Calculated properties

FeCo in Cmmm
functional: PET-OMat-S (machine-learned potential)
volume per atom: 11.4 Å³ per atom
experiment: FeCo (Pm-3m): volume 11.66 Å³/atom (diffraction)

potassium hexafluorobismuthate in P42/mcm
functional: LDA
remark: doubtful: it relaxed to a cell whose proportions differ from the given one's by over 8%
volume per atom: 15.9 Å³ per atom
experiment: KBiF6 (P-4c2): volume 17.33 Å³/atom (diffraction)

ZnBeGe2As2P2 in C2
functional: LDA
volume per atom: 19.3 Å³ per atom

MoTaN2 in P-3m1
functional: PET-OMat-S (machine-learned potential)
volume per atom: 10.5 Å³ per atom

CuAu-ordered Ga2SbAs in P-4m2
functional: PBEsol
volume per atom: 25.6 Å³ per atom

Cd2CaSb2 in C2/m
functional: PBEsol
volume per atom: 27.9 Å³ per atom
experiment: Cd2CaSb2 (P-3m1): volume 28.44 Å³/atom (diffraction)

LaIrSi-type PtBaAs
functional: PET-OMAD-S (machine-learned potential)
volume per atom: 25.2 Å³ per atom

hexagonal close-packed metallic rhodium
functional: AM05
volume per atom: 13.5 Å³ per atom
experiment: Rh (Fm-3m): volume 13.75 Å³/atom (diffraction)